Q: What does LDA give for hexagonal MnNiSi?
A: The total magnetic moment per atom is 0.63 μB/atom.
Experiment gives MnNiSi (Pnma) a saturation moment per atom of 0.773 μB (300 K, at 20 kOe).

Q: What does HSE06 give for β-PbO2 in P42/mnm?
A: The calculated bandgap energy is 0.00 eV.
In experiments on it, the optical gap is 1.7 eV (β).

Q: What does r2SCAN give for Y2CuGe6 in Amm2 (+2% uniaxial strain along [010])?
A: The near-Fermi-level density of states (DOS, window half-width ≈ 0.2 eV) is 0.233 states/eV per atom, the energy relative to the unstrained structure is 3.071 meV atom⁻¹ and the σ (uniaxial, tension positive) is 2.636 GPa.

Q: What does PBEsol give for NiAg2Sn4 in C2/m?
A: The formation energy per atom is -0.11 eV atom⁻¹.

Task: estimate the mBEEF result for Sc3O in R-3c.
Answer: calculated bandgap energy 0.00 eV

Task: estimate the LDA result for C2H6Cl5TaTe in Cmc21 (at 4 GPa).
Answer: direction-averaged hole mass m_h (harmonic mean) 1.265 m_0

Q: What does MS0 give for LuScH2Br4 in P-6 (remark: doubtful: it includes the strain energy of another functional's geometry)?
A: The relative energy E_rel (reference: P-6m2 ordering) is -0.988 meV atom⁻¹.

Q: What does M08-SO give for petzite Ag3AuTe2?
A: The calculated minimum direct band gap is 2.639 eV.
As measured, it has a band gap of 0.58 eV (cubic petzite, powder, 300 K, UV-Vis-NIR diffuse reflectance).

Task: estimate the LDA result for C6H6F8O6 in C2/c (at 4 GPa).
Answer: calculated bandgap energy 4.47 eV

Q: What does PBEsol give for Rh5Cu3 in Cmmm (in the Pt5Cu3 lattice)?
A: The compression modulus is 165 GPa.

Task: estimate the HSE06 result for PbAg2SnS4 in I222.
Answer: calculated bandgap energy 1.60 eV

Task: estimate the HSE06 result for RbOsBr6 in R-3m (at 1 GPa).
Answer: calculated bandgap energy 1.05 eV

Q: What does HSE06+D3(BJ) give for VMoS3Se in P3m1?
A: The volume per atom is 17.0 Å3/atom.

Q: What does PET-OMat-S (machine-learned potential) give for VCr5 in Cmmm?
A: The formation energy per atom is -0.04 eV atom⁻¹.

Q: What does optB88-vdW give for TiTa2NbS8 in P2/m?
A: The near-Fermi-level density of states (DOS, window half-width ≈ 0.4 eV) is 0.496 states/eV per atom.

Q: What does vdW-DF2 give for NiCu3Al4 in Cmmm?
A: The calculated bandgap energy is 0.00 eV.

Q: What does MACE-MPA-0 (machine-learned potential) give for V5RhAl2 in P-4m2?
A: The c44 is 47.84 GPa, the Poisson's ratio (Voigt–Reuss–Hill average) is 0.312, the v_L (polycrystal) is 6.023 km/s, the v_t (polycrystal) is 3.146 km/s and the elastic Debye temperature θ_D is 437.1 K.

Task: estimate the SevenNet-0 (machine-learned potential) result for Zn5In2S8 in I-4m2.
Answer: formation energy per atom -0.70 eV atom⁻¹

Task: estimate the sX-LDA result for Mg2TaO3 in P-3m1.
Answer: near-Fermi-level density of states (DOS, window half-width ≈ 0.2 eV) 0.116 states/eV per atom

Task: estimate the r2SCAN result for UAsS in I4/mmm.
Answer: near-Fermi-level density of states (DOS, window half-width ≈ 0.2 eV) 0.754 states/eV per atom, spin polarization near E_F 78.63 %, polycrystalline shear modulus in the Voigt-Reuss-Hill approximation 57.97 GPa, VRH Young's modulus 142.6 GPa, c11 167.7 GPa and c12 65.50 GPa

Q: What does r2SCAN give for LuScTa2O8 in P2 (under biaxial strain of +1.5% in the (100) plane)?
A: The direction-averaged hole mass m_h (harmonic mean) is 2.220 m_0, the energy relative to the unstrained structure is 2.996 meV atom⁻¹ and the avg. in-plane stress (+ = tension) is 2.932 GPa.

Task: estimate the SevenNet-0 (machine-learned potential) result for Ca2Au2Cu3 in C2/m.
Answer: volume per atom 19.4 Å3/atom

Q: What does HSE06 give for Hg2Cd4S3Se3 in P3m1 (under biaxial strain of +0.8% in the (0001) plane)?
A: The volume per atom is 27.7 Å3/atom.

Task: estimate the r2SCAN result for UMn2Ge2 in I4/mmm (under biaxial strain of +3.6% in the (001) plane) (remark: doubtful).
Answer: energy relative to the unstrained structure 21.49 meV atom⁻¹ and avg. in-plane stress (+ = tension) 4.868 GPa

Task: estimate the r2SCAN result for Mn5In in Cmmm (+2% strain along [010], no Poisson relaxation) (remark: doubtful: it relaxed to a cell whose proportions differ from the given one's by over 8%).
Answer: near-Fermi-level density of states (DOS, window half-width ≈ 0.2 eV) 0.550 states/eV per atom, spin polarization near E_F -29.33 %, largest local spin magnetic moment μ_spin 4.108 μ_B, energy relative to the unstrained structure 2.281 meV atom⁻¹ and σ (uniaxial, tension positive) 1.993 GPa

Task: estimate the PET-MAD-S 1.6 (machine-learned potential) result for Au2CuSn in Fm-3m.
Answer: volume per atom 17.6 Å3/atom

Q: What does rVV10 give for PtSn4 in Ccce?
A: The near-Fermi-level density of states (DOS, window half-width ≈ 0.2 eV) is 0.327 states/eV per atom.

Task: estimate the PET-MAD-S 1.6 (machine-learned potential) result for Cu2ZnZrSSe3 in P1.
Answer: compression modulus 67 GPa

Task: estimate the PBEsol result for Pd8Cu3 in C2/m.
Answer: near-Fermi-level density of states (DOS, window half-width ≈ 0.4 eV) 1.231 states/eV per atom

Q: What does WC give for In2Al2NAs3 in Cmmm?
A: The near-Fermi-level density of states (DOS, window half-width ≈ 0.2 eV) is 0.383 states/eV per atom.

Task: estimate the HSE06 result for Li2HgGeS2Se2 in Fmm2 (under biaxial strain of +2% in the (001) plane).
Answer: unit-cell parameter a 8.113 Å, unit-cell edge length b 8.287 Å, unit cell dimension c 11.07 Å, calculated density 4.544 g/cc, mean NN distance 2.369 Å and distance from sulfur to the closest atom in its first coordination shell 2.234 Å

Task: estimate the PBEsol result for zinc-blende ZnTe.
Answer: volume per atom 27.9 Å3/atom
As measured, ZnTe (F-43m) has a volume of 28.22 Å³/atom (diffraction).